Simulation summary

[PET-OMat-S (machine-learned potential)] Al2Ga3As5 (R3m): formation energy = -0.39 eV/atom
[MACE-MPA-0 (machine-learned potential)] PtMnSe2S2, sheet: formation energy = -0.41 eV/atom
[PBE+D3(BJ)] In6Te2Se3S (Cm), sheet, 1 layer: formation energy = -0.36 eV/atom
[LDA] Sn5CdO6 (Pm), sheet, 1 monolayer (remark: doubtful: it includes the strain energy of another functional's geometry): formation energy = -1.16 eV/atom
[PET-OMAD-S (machine-learned potential)] NbTaN2 (P-6m2): formation energy = -1.36 eV/atom
[MACE-MPA-0 (machine-learned potential)] Ni5Ir2CoSi8 (Pm): formation energy = -0.55 eV/atom
[PBEsol] Sc4Al3GaO12 (R3): formation energy = -3.17 eV/atom
[SevenNet-0 (machine-learned potential)] NiCo3SiGe (Pm): formation energy = -0.37 eV/atom
[MS2] Si3Ge2Sn (Imm2) (remark: doubtful: it includes the strain energy of another functional's geometry): formation energy = 0.12 eV/atom
[MACE-MPA-0 (machine-learned potential)] ZnCdMgO3 (Cm): formation energy = -1.80 eV/atom
[MACE-MPA-0 (machine-learned potential)] MoWN2 (P3m1): formation energy = -0.19 eV/atom
[PBE] SnPb2S3 (P21/m): formation energy = -0.51 eV/atom
[revPBE+D3(BJ)] double perovskite AgK2SbCl6: formation energy = -1.45 eV/atom
[LDA] CuMg2 (Fddd) (remark: doubtful: it includes the strain energy of another functional's geometry): formation energy = -0.07 eV/atom [observed: formation enthalpy = -26.4 kJ/mol (powder, solution calorimetry in liquid tin)]
[WC] CdZn3O4 (P-43m): formation energy = -1.40 eV/atom
[PET-OMAD-S (machine-learned potential)] Hg2Cu10Sb4S13 (I-42m): formation energy = -0.23 eV/atom
[MACE-MPA-0 (machine-learned potential)] IrTe2 (C2/m): formation energy = -0.33 eV/atom
[PBE] Pb4SnSe5 (R-3m) (remark: doubtful: it includes the strain energy of another functional's geometry): formation energy = -0.54 eV/atom
[PBEsol] In4AsPSb2 (Pm): formation energy = -0.12 eV/atom
[r2SCAN] NbTaAl2Sr4O12 (I4/mmm): formation energy = -3.32 eV/atom
[MACE-MPA-0 (machine-learned potential)] Sn3ZnO4 (P-1) (remark: doubtful: it relaxed to a cell whose proportions differ from the given one's by over 8%): formation energy = -1.36 eV/atom
[PET-OMAD-S+D3(BJ) (machine-learned potential)] β-InSe, sheet, 1 monolayer: formation energy = -0.32 eV/atom
[r2SCAN] TiHfGeSiO8 (Pm): formation energy = -2.85 eV/atom
[r2SCAN] TaTiGe2Si2 (F222): formation energy = -0.37 eV/atom